Crystal  Space group  System  Theory  Remark  Result  measured
ordered Zr0.5Hf0.5N(1 1 0) surface  P4/mmm  6.8 Å slab  PET-OMAD-S (machine-learned potential)  -  surface energy 1.41 J m⁻²  -
GeSi22Sn  P1  -  PET-OMAD-S (machine-learned potential)  -  ΔEf 0.02 eV per atom  -
Ni2Au  C2/m  -  EAM (force field)  -  atomic volume 13.1 A^3/atom  -
AlGaO3  R32  -  HSE  -  theoretical max. energy gap near EF 5.942 eV; theoretical energy gap between occupied and unoccupied states 5.942 eV  AlGaO3 (alloy, R-3c): band gap = 6.45 eV (film, XPS energy-loss onset)
Zn7CdS4Se3Te  Pm  -  GGA-PBE  -  directional harmonic mean hole mass ⟨1/mh*⟩⁻¹ 0.285 m₀; mixing energy relative to Cd8S4Se3Te and Zn8S4Se3Te in the Pm structure 11.50 meV per atom  -
gold(I) bromide (AuBr)  P4_2/ncm  two-dimensional crystal, N = 4 layers  PBE+D3  doubtful  directional harmonic mean hole mass ⟨1/mh*⟩⁻¹ 0.699 m₀  -
Ce2S6Zr  P-3m1  Y_Ce defect, 1 out of 8  GGA-PBEsol  -  cell length a 4.609 Å; unit-cell edge length c 10.48 Å; average distance from the impurity site to the 8 nearest atoms 2.820 Å; relative change in mean atomic volume -0.279 %  -
CaLa3In4  I4mm  -  GGA-PBEsol  -  density 6.623 g/cm3; mean nearest-neighbor separation 3.217 Å; cell length a 7.176 Å; unit-cell edge length c 8.921 Å; mean separation ⟨d⟩ between calcium and its 12 closest neighbors 3.474 Å; mean separation ⟨d⟩ between lanthanum and its 12 closest neighbors 3.479 Å  -
InSb7  Im-3m  -  PET-OMAD-S (machine-learned potential)  -  atomic volume 25.9 A^3/atom  -
ordered Zr0.5Hf0.5O2(0 1 0) surface  P2_1/m  6.9 Å slab  MS2  -  ionisation energy 6.98 eV  -
beta-tin nitride  P6_3/m  C_N defect (site 1 of 2), 1 out of 16  GGA-PBE  -  total spin moment ms of the cell 1 Bohr magnetons; largest single-site spin moment (m_max) 0.777 Bohr magnetons  -
Hf3As2S3  P-62m  -  PW91  -  density of states N(E) averaged over approximately EF ± 0.2 eV 0.158 states/eV per atom  -
dimanganese antimonide (Mn2Sb)  P4/nmm  (1 0 0) facet, 3.9 Å slab  PET-OMat-S (machine-learned potential)  not the ground state  surface energy 1.01 J m⁻²  -
MgZnO2  P3m1  (11-20) surface, 9.8 Å film  HSE03  -  electron affinity 3.23 eV  -
chalcopyrite magnesium silicon arsenide(1 1 0) surface  -  12.6 Å slab  WC  doubtful: it includes the strain energy of another functional's geometry  surface energy 0.74 J m⁻²  -
CoCuSi2(0 1 0) surface  Pmc2_1  17.3 Å slab  DFT-LDA  -  density of states N(E) averaged over approximately EF ± 0.2 eV 0.442 states/eV per atom  -
Nb2S5(0 1 0) surface  Pmmn  15.1 Å slab  GGA-PBE  doubtful: it includes the strain energy of another functional's geometry  surface energy 0.27 J m⁻²  -
Sr4Pt3AuAs4  P63/mmc  -  MACE-MPA-0 (machine-learned potential)  -  ΔEf -1.00 eV per atom  -
AlBN2  P-4m2  neutral N vacancy, under -1.2% of biaxial strain in the (001) plane, 64-atom cell, from the pure elements  GGA-PBE  doubtful: it includes the strain energy of another functional's geometry  defect formation energy 3.84 eV  -
CdS2Se4Zn5  R3  -  Stillinger-Weber (force field)  -  atomic volume 22.6 A^3/atom  -
MgAgSb  F-43m  (110) surface, 11.4 Å film  GGA-PBEsol  -  mean nearest-neighbor separation 2.752 Å; separation of the film's two opposite outermost atomic planes 9.462 Å; minimum interatomic distance 2.649 Å  -
Ga2NP  P-4m2  C_N defect, 1 out of 8  PBE+D3  doubtful: it includes the strain energy of another functional's geometry  energy of substitution 2.19 eV  -
N8Si5Zr  I-4  -  WC  -  theoretical max. energy gap near EF 3.195 eV; theoretical energy gap between occupied and unoccupied states 3.195 eV  -
WC-type vanadium nitride(11-20) surface  -  6.8 Å slab  GGA-PBEsol  -  electron work function 4.14 eV  VN (Fm-3m): work function = 3.56 eV